Na2Ba (P63/mmc): calculated and measured properties

Lattice constant a: calculated: GGA-PBEsol 7.18 Å | experiment: 7.393 Å (diffraction)
Volume: calculated: LDA 40.15 Å³/atom; PET-OMAD-S (machine-learned potential) 43.67 Å³/atom; GGA-PBEsol 43.6 Å³/atom | experiment: 47.33 Å³/atom (diffraction)
Lattice constant c: calculated: GGA-PBEsol 11.72 Å | experiment: 11.999 Å (diffraction)